Simulation summary

Calculations on Mg2Hg4Te5Se (space group Cm) with DFT-HSE06 yield a crystallographic density D_x of 6.462 g/cm^3, a mean nearest-neighbour distance of 2.743 angstrom, a unit cell dimension a of 7.893 angstrom, a unit-cell parameter b of 13.68 angstrom, a c of 7.893 angstrom and a β (conventional cell) of 109.0 degrees.
Calculations on ordered In0.375Ga0.625N (space group P3m1) with DFT-PBEsol yield a mean atomic volume of 13 Å^3/atom.
Calculations on intermetallic Fe2Co (space group P-3m1) (-3% (0001) biaxial strain) with DFT-HSE06 yield a total magnetic moment per atom of 2.5 μB/atom.
With DFT-HSE06, we obtain for Mg3Zn3S2Te4 (space group Cm) (remark: doubtful) a hole effective mass (harmonic mean over directions) of 0.505 m_e.
Calculations on the calcium iron silicide CaFe2Si2 (space group I4/mmm) (uniaxial [100] strain of +2%) with SCAN+rVV10 yield a density of states within about 0.2 eV of the Fermi energy of 0.413 states/eV per atom, a degree of spin polarisation around E_F of 49.51 %, a maximum spin magnetic moment on a single atom of 2.166 Bohr magnetons, a strain-induced change in total energy of 2.817 meV/atom and a uniaxial stress (tension positive) of 1.554 GPa.
Calculations on 2H-MoTe2 (space group P63/mmc) (-2% biaxial strain in the (0001) plane) with DFT (LDA) yield a calculated min. direct gap of 1.153 eV. In the lab, unstrained MoTe2 (P63/mmc) shows a smallest direct gap of 1.03 eV (room-temperature photoluminescence).
Calculations on intermetallic ZnTiGa2 (space group P4/mmm) (lattice fixed to that of MgTiGa2) with HSE03 yield a density of states within about 0.2 eV of the Fermi energy of 0.268 states/eV per atom and a mean carrier speed at the Fermi energy of 7.507 10⁵ m/s.
With mBEEF, we obtain for ordered KCd0.5Hg0.5Sb (space group P-6m2) an enthalpy of formation of -0.5 eV/atom.
With BLYP, we obtain for rock salt cadmium monoxide (+1.2% (001) biaxial strain) (remark: without LO-TO splitting) a maximum zone-center phonon frequency (no LO-TO splitting) of 257 cm-1. Experimentally, unstrained CdO (rocksalt, Fm-3m) has a highest zone-centre phonon of 262 cm⁻¹ (infrared measurements).
Calculations on the calcium magnesium silver selenide CaMgAg4Se8 (space group I-4) with DFT-r2SCAN yield a highest zone-center phonon frequency of the computed cell of 243.4 cm-1.
Calculations on the yttrium scandium aluminum nitride YSc2AlN4 (space group R3m) with DFT-r2SCAN yield a calculated energy band gap of 0.6 eV.
With HISS, we obtain for CdGeN2 (space group I-4m2) (remark: without LO-TO splitting) a maximum zone-center phonon frequency (no LO-TO splitting) of 1038 cm-1.
With revTPSS, we obtain for intermetallic CaIrRuSn2 (space group I-4m2) a density of states within about 0.2 eV of the Fermi energy of 0.551 states/eV per atom.
Calculations on TaAuAl (space group P63/mmc) with DFT-HSE06 yield a c33 of 293.5 GPa, a c44 of 82.69 GPa, a Poisson's ratio ν_H in the Hill approximation of 0.304, an isotropic aggregate V_P of 4.649 km/s, a transverse acoustic velocity v_T in polycrystalline form of 2.468 km/s and a Debye temperature (elastic) of 322.3 K.
With rVV10, we obtain for FeC2N2S2 (space group C2/m) (uniaxial [100] strain of -1.5%) (remark: not the ground state) a minimum optical phonon frequency ω_min at the Γ point (imaginary modes negative) of 110.0 cm-1.
With DFT-PBEsol, we obtain for the indium bismuth selenide In4Bi3Se (space group I-42m) a calculated energy band gap of 0.0 eV.